First-principles data

Calculations on rock-salt titanium(III) nitride (at p = 4.5 GPa) with r2SCAN yield a ρ(300 K) of 16 μΩ-cm. Experimentally, TiN (Fm-3m) at ambient pressure has a resistivity of 21.7 μΩ cm (bulk).
Calculations on rock-salt ZrN (space group Fm-3m) with PBEsol yield a ρ(300 K) of 11 μΩ-cm. When it is measured, the resistivity is 14 μΩ cm (NaCl type).
With r2SCAN, we obtain for bcc vanadium metal (at p = 16 GPa) (remark: doubtful) a ρ(300 K) of 23 μΩ-cm. When V (Im-3m) at ambient pressure is measured, the resistivity is 19.7 μΩ cm (polycrystal, 293 K, handbook value).
Calculations on IrRu2Nb (space group P4/mmm) with PBEsol yield a ρ(300 K) of 10 μΩ-cm.